DFT results

Pb3HfZr2S9 (lead hafnium zirconium sulfide) (space group Cmmm, No. 65) was studied in DFT (PBE), where its theoretical bandgap energy equals 0.66 eV.
Within HSE06@PBE, a 2D slab of SnTe (tin telluride) (-1.5% uniaxial strain in its plane, at right angles to a shortest lattice vector) (remark: doubtful: the k-points may have missed a band edge, or a crossing of bands) is found to have a theoretical bandgap energy of 0.67 eV.
zinc-blende GeC (space group F-43m) was studied in GFN1-xTB (tight binding), where its theoretical bandgap energy equals 3.02 eV.
Within GW (G0W0 from LDA), zinc-blende AlAs (space group F-43m) is found to have a theoretical bandgap energy of 1.98 eV. Experiment gives it a band gap of 2.13 eV (zincblende, 300 K, indirect).
Within rVV10, GaB3N2As2 (space group Pmm2, No. 25) is found to have a theoretical bandgap energy of 0.19 eV.
Within DFT (PBE), NaBiS2 (sodium bismuth sulfide) (space group Cmmm, No. 65) is found to have a theoretical bandgap energy of 1.07 eV. In the lab, NaBiS2 (alloy, Fm-3m) shows a band gap of 1.4 eV (nanostructure, optical absorption).
Cs2Co3N2S (space group P6/mmm) was studied in revPBE, where its theoretical bandgap energy equals 0.00 eV.
Within DFT-LDA, VCo2PdSi2 (vanadium cobalt palladium silicide) (space group P21/m, No. 11) (on the lattice of VCo2NiSi2) is found to have a theoretical bandgap energy of 0.00 eV.
Within DFT (PBEsol), ScCu2AlO4 (scandium copper aluminum oxide) (space group C2/m, No. 12) is found to have a theoretical bandgap energy of 2.01 eV.
wüstite (FeO) (+3% uniaxial strain along [111]) was studied in DFT (PBEsol), where its theoretical bandgap energy equals 0.00 eV.
Within HSE06 hybrid DFT, a 2D slab of GeBiSbTe4 (-1% biaxial strain in its plane) is found to have a theoretical bandgap energy of 0.65 eV.
AgGaTe2 (silver gallium telluride) (space group R3m, No. 160) was studied in r²SCAN+rVV10, where its theoretical bandgap energy equals 0.00 eV. Measurements on AgGaTe2 (chalcopyrite, I-42d) find a band gap of 1.32 eV (300 K).
Within AM05, TiNbGe2Si2 (space group F222, No. 22) is found to have a theoretical bandgap energy of 0.00 eV.
Within r²SCAN+rVV10, AuBiTe4 (gold bismuth telluride) (space group P2/m, No. 10) is found to have a theoretical bandgap energy of 0.00 eV.
RbBr (rubidium bromide) (space group Pm-3m, No. 221) (-2% biaxial strain in the (001) plane) was studied in GW (G0W0 from PBE), where its theoretical bandgap energy equals 6.91 eV. Experiment gives unstrained RbBr (rock salt, Fm-3m) a band gap of 7.2 eV (mostly low-temperature values).
Within HSE06@PBE, Y2Si2O7 (space group Fd-3m, No. 227) (at 6 GPa) is found to have a theoretical bandgap energy of 7.03 eV.
Y3GaO6 (yttrium gallium oxide) (space group Cmc21, No. 36) (+0.5% uniaxial strain along [001]) was studied in DFT (PBE), where its theoretical bandgap energy equals 3.89 eV. Experimentally, unstrained Y3GaO6 (Cmc21) has a band gap of 5.49 eV (powder, UV-visible absorption).
Within LDA (VWN), the In-Ga compound In5Ga3 (space group Pmmm, No. 47) is found to have a theoretical bandgap energy of 0.00 eV.
ScIn3O6 (scandium indium oxide) (space group R3, No. 146) was studied in PBE0, where its theoretical bandgap energy equals 4.17 eV.
Within PBE0@PBE, Hf5S8Se2 (space group P-3m1, No. 164) is found to have a theoretical bandgap energy of 1.90 eV. When HfS1.6Se0.4 (alloy, P-3m1) is measured, the band gap is 1.73 eV (300 K, optical absorption edge).
Within DFT (PBEsol), Ge3Si3N8 (space group C2, No. 5) (+1.6% biaxial strain in the (001) plane) is found to have a theoretical bandgap energy of 2.69 eV.
Within r2SCAN meta-GGA, Ga3AsSb2 (space group Imm2) is found to have a theoretical bandgap energy of 0.30 eV.
Ge2Y2Te5 (space group P-3m1) (+0.75% biaxial strain in the (0001) plane) was studied in rVV10, where its theoretical bandgap energy equals 0.83 eV.
Within DFT (PBE), HfZrO4 (hafnium zirconium oxide) (space group P21/m, No. 11) is found to have a theoretical bandgap energy of 4.28 eV.